DFT results

Task: estimate the AM05 result for hexagonal tungsten gallium carbide W2GaC (space group P6_3/mmc) (4.5 GPa).
Answer: volume 12.7 Å³ per atom

Task: estimate the DFT (LDA) result for tetragonal CaMg2NAs (space group P4/mmm).
Answer: volume 16.3 Å³ per atom

Task: estimate the DFT-HSE06 result for monoclinic K3AgBr3I (space group Cm).
Answer: volume 37.3 Å³ per atom

Q: What does DFT-r2SCAN give for MgZnHfO4 (space group Imma)?
A: The volume is 11.6 Å³ per atom.

Q: What does DFT-r2SCAN give for monoclinic zirconium titanium oxide ZrTiO4 (space group Pc)?
A: The volume is 11.0 Å³ per atom.

Q: What does MACE-MPA-0 (machine-learned potential) give for Ir2InGa (space group P4/mmm)?
A: The volume is 15.6 Å³ per atom.

Q: What does DFT-HSE06 give for trigonal rubidium sodium platinum carbide RbNaPtC2 (space group P3m1)?
A: The volume is 23.5 Å³ per atom.

Task: estimate the PET-MAD-S 1.6 (machine-learned potential) result for zeta-Ti4N3.
Answer: volume 10.7 Å³ per atom

Q: What does PET-OMat-S (machine-learned potential) give for cubic molybdenum tin oxide Mo6Sn2O (space group Fm-3m)?
A: The volume is 16.1 Å³ per atom.

Q: What does OFR2 give for orthorhombic Pt2SeS (space group Fmmm) (ε_[100] = -0.75%, uniaxial)?
A: The volume is 19.9 Å³ per atom.

Task: estimate the r²SCAN+rVV10 result for tetragonal Na3H2At (space group I4/mmm) (-1% isotropic strain within the (001) plane).
Answer: volume 20.3 Å³ per atom

Task: estimate the DFT-PBEsol result for monoclinic MnCoNi3 intermetallic (space group Cm).
Answer: volume 10.3 Å³ per atom

Task: estimate the DFT-HSE06 result for hexagonal LaNi2Ga intermetallic (space group P6_3/mmc).
Answer: volume 18.1 Å³ per atom

Task: estimate the optB88-vdW result for Pb4SSe2Te (space group P2/m).
Answer: volume 31.1 Å³ per atom

Q: What does DFT-PBEsol give for zinc-blende MgSe (+2.4% isotropic strain within the (001) plane)?
A: The volume is 26.4 Å³ per atom.

Q: What does DFT-PBEsol give for TiRuPtAl (space group F-43m)?
A: The volume is 14.2 Å³ per atom.

Q: What does PBEsol+D3 give for rhombohedral bismuth aluminum fluoride BiAlF6 (space group R-3) (4 GPa)?
A: The volume is 12.1 Å³ per atom.

Task: estimate the DFT (LDA) result for MgO (space group P42/mnm).
Answer: volume 12.0 Å³ per atom
In the lab, MgO (Fm-3m) shows a volume of 9.34 Å³/atom (296 K, diffraction).

Q: What does DFT-PBEsol give for Ta10NiIr (space group P-1)?
A: The volume is 16.8 Å³ per atom.

Q: What does optB88-vdW give for monoclinic lithium scandium chloride LiScCl4 (space group P2/m)?
A: The volume is 22.8 Å³ per atom.

Task: estimate the DFT-HSE06 result for tetragonal Y2ZnIn intermetallic (space group P4/mmm) (ε_[001] = -1.2%, uniaxial).
Answer: volume 24.6 Å³ per atom

Q: What does DFT-r2SCAN give for monoclinic Mg2CuAgAl2 intermetallic (space group C2/m)?
A: The volume is 16.8 Å³ per atom.

Q: What does r²SCAN+rVV10 give for rhombohedral RbCd4P2As (space group R-3m)?
A: The volume is 25.5 Å³ per atom.

Q: What does DFT-HSE06 give for Mg4RhCu (space group I422)?
A: The volume is 18.2 Å³ per atom.